Computed values

Q: What does PBE give for CaIrO3-type Ga2O3 (Cmcm)?
A: The formation energy is -1.54 eV per atom.
When Ga2O3 (C2/m) is measured, the formation enthalpy is -1080 kJ/mol, or -2.24 eV/atom (298 K).

Task: estimate the vdW-DF-cx result for MoSeTe (P63mc).
Answer: formation energy -0.41 eV per atom

Q: What does PBEsol give for Ba2LaTaO6 (R-3)?
A: The formation energy is -3.17 eV per atom.

Q: What does rev-vdW-DF2 give for copper monotelluride (CuTe) (P63/mmc)?
A: The formation energy is 0.00 eV per atom.
In experiments on CuTe (Pmmn), the formation enthalpy is -23.6 kJ/mol (powder, 298 K, emf).

Task: estimate the PBE+D3 result for sodium triselenide (Na2Se3) (Cmc21).
Answer: formation energy -0.72 eV per atom

Task: estimate the PBE result for CaMnF4 (I4/mcm).
Answer: formation energy -3.10 eV per atom

Task: estimate the r2SCAN result for strontium titanate (SrTiO3) (R3m).
Answer: formation energy -3.48 eV per atom
When SrTiO3 (cubic, Pm-3m) is measured, the formation enthalpy is -1670.7 kJ/mol, or -3.4631 eV/atom (298 K).

Task: estimate the PBEsol result for RhNiAl2 (P4/mmm).
Answer: formation energy -0.85 eV per atom

Q: What does PBEsol give for BaSrW2O8 (I-4)?
A: The formation energy is -2.68 eV per atom.

Q: What does SevenNet-l3i5 (machine-learned potential) give for BaAl2B2O7 (R32)?
A: The formation energy is -2.85 eV per atom.

Task: estimate the PBEsol result for YScInN3 (Cmmm).
Answer: formation energy -1.22 eV per atom

Q: What does PET-OMat-S (machine-learned potential) give for Zn6SSe2Te3 (P3m1)?
A: The formation energy is -0.57 eV per atom.

Q: What does r2SCAN give for molybdenum phosphide (MoP) (P63/mmc)?
A: The formation energy is -0.68 eV per atom.

Q: What does MACE-MPA-0 (machine-learned potential) give for Al2PCl (P3m1) (remark: doubtful: it includes the strain energy of another functional's geometry)?
A: The formation energy is -0.33 eV per atom.

Q: What does PET-OMAD-S+D3(BJ) (machine-learned potential) give for W2SSe3 (P-3m1)?
A: The formation energy is -0.68 eV per atom.

Task: estimate the revTPSS result for Sr2ZrSnO6 (Pmm2) (remark: doubtful: it includes the strain energy of another functional's geometry).
Answer: formation energy -2.82 eV per atom